DFT results

According to PET-MAD-S 1.6 (machine-learned potential), tetragonal Mg₂Zn₃O₅ in I4̄m2, #119 (-0.75% uniaxial strain parallel to [001]) has an average volume per atom of 12 Å^3/atom.

According to PBEsol, NiAgSn2Al2 in P-6m2 (remark: doubtful: it includes the strain energy of another functional's geometry) has a formation energy from the elements of 0.1 eV per atom.

According to PET-OMat-S (machine-learned potential), orthorhombic Fe₄Co₃Pd in Cmmm, #65 has a formation energy from the elements of 0.0 eV per atom.

According to CHGNet 0.3.0+D3(BJ) (machine-learned potential), trigonal TiSn₂S₂Se₄ in P3m1, #156 (+1% uniaxial strain parallel to [112̄0]) has a strain energy per atom of 0.288 meV per atom and an axial stress under uniaxial loading (tensile positive) of 0.416 GPa.

At the PET-MAD-S 1.6+D3(BJ) (machine-learned potential) level, trigonal MgBrI in P3m1, #156 (+0.8% uniaxial strain parallel to [112̄0]) shows an average volume per atom of 30 Å^3/atom.

At the HSE06@PBE level, orthorhombic Sn₂S₃Se in Ima2, #46 shows a calculated Eg^dir of 1.445 eV.

At the PET-OMAD-S (machine-learned potential) level, rhombohedral NbWAl₁₀ in R3̄, #148 shows an elastic modulus C44 of 103.9 GPa, a νH of 0.199, a polycrystalline longitudinal elastic wave velocity vl of 6.962 km/s, a polycrystalline transverse sound velocity of 4.266 km/s and a Debye temperature ΘD from the average sound velocity of 562.0 K.

At the PBE+D3(BJ) level, VPtSe4 in P2/m (at 1 GPa) shows an average volume per atom of 20 Å^3/atom.

At the PET-OMat-S (machine-learned potential) level, orthorhombic TaTi₃O₈ in Cmmm, #65 shows a lowest optical-branch frequency at the BZ center (negative for an imaginary mode) of 100.3 cm-1.

Experiment gives KBr (Fm-3m) a band gap of 7.4 eV. According to HSE06@PBE, rock-salt KBr in Fm-3m has a calculated Eg^dir of 5.408 eV.

At the PBEsol level, a 2D form of platinum(IV) oxide shows a CBM depth below vacuum of 5.2 eV.

At the r2SCAN level, inverse perovskite Sc₃AlN shows a formation energy from the elements of -1.2 eV per atom.

At the PBE level, BaAl4Si3 in P4/mmm (on the lattice of BaMg4Si3) shows an electronic density of states near the Fermi level (within about 0.2 eV) of 0.356 states/eV per atom.

Measurements on SnO2 (P42/mnm) find a volume of 11.91 Å³/atom (diffraction). At the r2SCAN level, hexagonal stannic oxide in P6₂22, #180 shows an average volume per atom of 23 Å^3/atom.

According to PBEsol, InGaAl2S6 in P-3m1 has a hole conductivity effective mass (directional harmonic mean) of 0.307 m_e.

Measurements on unstrained BaZrO3 (cubic perovskite, Pm-3m) find a = 4.192 Å (powder, 300 K, X-ray diffraction) and a density of 6.23 g/cm³ (theoretical density). According to PBEsol, cubic BZO in Pm3̄m, #221 (+2% uniaxial strain parallel to [111]) has a lattice parameter along the a axis of 4.196 Å, a D_calc of 6.219 g/cc, an avg. NN distance rNN of 2.267 Å, a shortest Ba–neighbor distance in the first coordination shell of 2.942 Å, a longest Ba–neighbour distance in the first coordination sphere of 2.992 Å and a strain averaged over the two transverse directions of -0.538 %.

At the SCAN level, monoclinic Hf₄Ti₃N₇ in C2/m, #12 shows an electronic density of states near the Fermi level (within about 0.4 eV) of 0.366 states/eV per atom.

At the PBEsol level, orthorhombic Sr₂BiTaO₆ in Pmm2, #25 (external pressure of 4 GPa) shows an electron band mass of 1.32 m_e.

According to SevenNet-0 (machine-learned potential), monoclinic Pd₂NiPtGe₄ in Pm, #6 has a lowest optical-branch frequency at the BZ center (negative for an imaginary mode) of 53.46 cm-1.

According to revTPSS, trigonal Si₃C₂Ge in P3m1, #156 has an electronic density of states near the Fermi level (within about 0.2 eV) of 0.252 states/eV per atom.

At the PBE level, hexagonal TaVC₂ in P6̄m2, #187 (fixed TaNbC₂ cell) shows an avg. NN distance rNN of 2.218 Å and an average distance from the V site to its 6 nearest neighbors of 2.196 Å.

According to PBE, Cu2ZnSnS4 in I-42m (+1.6% biaxial strain in the (100) plane) (remark: doubtful) has an out-of-plane strain ε⊥ for the (100) orientation of -1.988 %.

As measured, Nb2O5 (H, P2/m) has a highest zone-centre phonon of 995 cm⁻¹ (298 K). According to MACE-MPA-0 (machine-learned potential), orthorhombic niobia in Cmmm, #65 (remark: without LO-TO splitting) has a top zone-centre optical mode of 757 cm-1.

According to PBE+D3(BJ), hexagonal Al₂SeS in P6̄m2, #187 has an average volume per atom of 23 Å^3/atom.